Simulation summary

In experiments on ZrSi2 (Cmcm), the volume is 16.71 Å³/atom (diffraction). Calculations on ZrSi$_2$ (Cmcm, no. 63) with RPBE yield an average volume per atom of 17.1 Å^3/atom.
When YGa2 (P6/mmm) is measured, the volume is 21.10 Å³/atom (diffraction). With PBE+D3, we obtain for YGa2 (P6/mmm) an average volume per atom of 20.3 Å^3/atom.
With PBE+D3, we obtain for NiLa (Cmcm, no. 63) an average volume per atom of 21.9 Å^3/atom.
Experiment gives PbFeO4B (Pnma) a volume of 12.39 Å³/atom (293 K, diffraction). With r2SCAN+U, at 300 K with vibrations, we obtain for PbFeO$_4$B (Pnma, no. 62) an average volume per atom of 12.8 Å^3/atom.
Experimentally, Fe3Si (Fm-3m) has a volume of 11.24 Å³/atom (diffraction). Calculations on gupeiite (Fe$_3$Si) with r2SCAN+D3 yield an average volume per atom of 10.9 Å^3/atom.
In the lab, NdB4 (P4/mbm) shows a volume of 10.56 Å³/atom (diffraction). With PBE, we obtain for NdB$_4$ (P4/mbm, no. 127) an average volume per atom of 10.8 Å^3/atom.
As measured, CdCl2 (R-3m) has a volume of 24.94 Å³/atom (diffraction). Calculations on CdCl$_2$ (R-3m, no. 166) with AM05 (remark: it relaxed far from the starting structure) yield an average volume per atom of 40.8 Å^3/atom.
Calculations on Hg3AsS4Br (P63mc) with AM05 yield an average volume per atom of 26.8 Å^3/atom.